First-principles data

Within PET-MAD-S 1.6 (machine-learned potential), tetragonal Ruddlesden-Popper Sr3Hf2O7 in I4/mmm (at 5 GPa) is found to have a volume of 14.2 Å³ per atom. tungsten triselenide in #113 was studied in PBE+D3(BJ), where its volume equals 29.4 Å³ per atom. Within GGA-PBEsol, PtCu4Al2 in #160 (under uniaxial strain of -0.8% in the [0001] direction) is found to have a volume of 13.1 Å³ per atom. Within GGA-PBEsol, Zn2ScAl3O8 in R-3m (+0.8% biaxial strain in the (0001) plane) is found to have a volume of 10.2 Å³ per atom. MoPd2NiGe2 in #115 was studied in GGA-PBE, where its volume equals 15.1 Å³ per atom. L10 FeNi in #123 was studied in AM05, where its volume equals 10.7 Å³ per atom. Experiment gives FeNi (P4/mmm) a volume of 11.49 Å³/atom (diffraction). lithium hexafluoroantimonate(V) in #148 was studied in GGA-PBEsol, where its volume equals 15.3 Å³ per atom. Within r²SCAN, anatase hafnia in #141 (9 GPa) is found to have a volume of 13.2 Å³ per atom. Experimentally, HfO2 (P21/c) at ambient pressure has a volume of 11.53 Å³/atom (diffraction). BaSrRu2O6 in #123 (3 GPa) was studied in PET-OMat-S (machine-learned potential), where its volume equals 12.7 Å³ per atom. Within GFN1-xTB (tight binding), ordered CoGe0.25Si0.75 in #4 (2.5 GPa) is found to have a volume of 11.4 Å³ per atom. half-Heusler LiInSn was studied in SCAN, where its volume equals 24.9 Å³ per atom. Measurements on it find a volume of 24.80 Å³/atom (diffraction). Within r²SCAN, Au2ZnSiS4 in #121 is found to have a volume of 20.4 Å³ per atom.